Computed values

Calculations on the Lu-Ni-Bi compound Lu5Ni2Bi (space group I4/mcm, tetragonal) with PBE yield an average volume per atom of 23.5 Å³/atom.
Calculations on the Mg-Mn compound Mg7Mn (space group Fm-3m, cubic) with PBE (remark: not the ground state) yield an average volume per atom of 21.4 Å³/atom.
With r2SCAN, we obtain for Zn4SSeTe2 (space group P-42m) an average volume per atom of 24.7 Å³/atom.
With PBEsol, we obtain for strontium magnesium cobalt oxide (Sr3MgCoO6) (space group R-3c, rhombohedral) (↑↓↑↓ spin stacking of (0001) planes) an average volume per atom of 12.6 Å³/atom.
With PBE, we obtain for Ru (space group Fm-3m, cubic) an average volume per atom of 13.9 Å³/atom. Experiment gives Ru (P63/mmc) a volume of 13.55 Å³/atom (diffraction).
With PBEsol, we obtain for tantalum vanadium oxide (Ta3VO10) (space group Amm2, orthorhombic) (-1.6% biaxial strain parallel to (001)) an average volume per atom of 15.9 Å³/atom.
With r2SCAN+D3(BJ), we obtain for ReSSe (space group P-3m1, trigonal) (+2% biaxial strain parallel to (0001)) an average volume per atom of 19.1 Å³/atom.
With rev-vdW-DF2, we obtain for molybdite (MoO3) (uniaxially strained by -1% along [100]) an average volume per atom of 12.7 Å³/atom. In experiments on unstrained MoO3 (Pnma), the volume is 12.68 Å³/atom (293 K, diffraction).
Calculations on Heusler TiCo2Sn with PBEsol yield an average volume per atom of 13.5 Å³/atom. Experimentally, it has a volume of 14.02 Å³/atom (diffraction).
With PBE, we obtain for platinum palladium nickel germanide (PtPdNi2Ge4) (space group Pm, monoclinic) (+2% biaxial strain parallel to (001)) an average volume per atom of 15.7 Å³/atom.
Calculations on titanium yttrium oxide (TiYO3) (space group P3m1, trigonal) (P = 10 GPa) with PET-OMat-S (machine-learned potential) yield an average volume per atom of 11.3 Å³/atom. Experimentally, TiYO3 (Pnma) at ambient pressure has a volume of 11.55 Å³/atom (293 K, diffraction).
Calculations on MoCr3O8 (space group Cmmm) (at 3 GPa) with SevenNet-0 (machine-learned potential) yield an average volume per atom of 10.5 Å³/atom.